Simulation summary

| Compound | Symmetry | System | Theory | Remark | Volume [Å³/atom] | observed |
|---|---|---|---|---|---|---|
| Ti3MoRu2 | P4/mmm | - | r²SCAN+rVV10 | - | 14.7 | - |
| HfRh₂Pt | P4/mmm | - | MACE-MPA-0 (machine-learned potential) | - | 15.8 | - |
| LiAgPb₂Br₆ | R3 | - | DFT-PBEsol | - | 29.7 | - |
| iron thiogallate | P4̄2m | - | MACE-MPA-0 (machine-learned potential) | not the ground state | 21.5 | FeGa2S4 (P-3m1): volume 19.91 Å³/atom (diffraction) |
| Mg3TiRh4 | P4/mmm | - | PET-OMat-S (machine-learned potential) | - | 15.0 | - |
| Ge3HfO8 | P2/m | - | PET-OMAD-S (machine-learned potential) | - | 10.1 | - |
| AlB2-type calcium disilicide | - | - | HISS | - | 20.3 | CaSi2 (P-3m1): volume 22.25 Å³/atom (diffraction) |
| Sc6Sn2C | Fm-3m | - | DFT-PBEsol | - | 20.0 | - |
| GaB₂N₂P | I4̄m2 | - | DFT-PBEsol | - | 9.5 | - |
| Sn3PbS2Se2 | C2/m | - | DFT-PBEsol | - | 25.5 | - |
| Ti₄MoCu₃ | P4mm | - | DFT-PBEsol | - | 14.2 | - |
| Na3Li3H4At2 | C222 | - | DFT (r2SCAN) | - | 17.8 | - |
| hcp Au | P63/mmc | - | PET-OMAD-S (machine-learned potential) | - | 17.0 | volume 17.77 Å³/atom (diffraction) |
| CsRbGeCl₄ | I4mm | +1% axial strain in the [110] direction | TPSSh | - | 33.5 | - |
| wolframite-type gallium tantalate | - | - | MACE-MPA-0 (machine-learned potential) | - | 11.0 | - |
| Ti₂Se₃ | R3̄c | - | hybrid DFT (HSE06) | - | 20.9 | - |
| GaAl₂P₃ | C222 | - | DFT (r2SCAN) | - | 20.5 | - |
| Ga₃SiCN₃ | Pm | - | DFT-PBEsol | - | 11.0 | - |
| ordered Sn₀.₁₂₅Ge₀.₁₂₅Si₀.₇₅ | P4̄2m | - | DFT (r2SCAN) | - | 22.0 | - |
| yttrium oxychloride | R3̄m | - | HSE06+D3 | - | 19.5 | YOCl (P4/nmm): volume 16.75 Å³/atom (diffraction) |
| AlZrCN | R3m | - | MACE-MPA-0 (machine-learned potential) | - | 11.1 | - |
| InSb₃SeTe₅ | R3m | - | rVV10 | - | 32.7 | - |
| aluminum antimonide | - | (111) in-plane biaxial strain of -2% | PET-OMat-S+D3(BJ) (machine-learned potential) | - | 28.3 | unstrained AlSb (F-43m): volume 28.86 Å³/atom (diffraction) |
| barium cadmium tantalate | P3̄m1 | - | hybrid DFT (HSE06) | - | 14.5 | - |